Computed values

We ran HSE06@PBE on rhombohedral ordered In0.5Ga0.5N (R3m) (at 1 GPa) and found that its calculated band-gap energy is 1.22 eV. As measured, In0.5Ga0.5N (alloy, wurtzite, P63mc) has a band gap of 1.75 eV (film, 295 K, optical absorption).
When orthorhombic ordered Hf0.25Zr0.75O2 (C222) is calculated with PBE, the a-axis length is 5.697 Å, the lattice parameter b is 10.73 Å, the unit-cell edge length c is 5.697 Å, the mass density is 5.532 g/cm³, the mean nearest-neighbor separation is 2.079 Å and the shortest center-to-vertex distance in the Hf coordination polyhedron is 2.075 Å.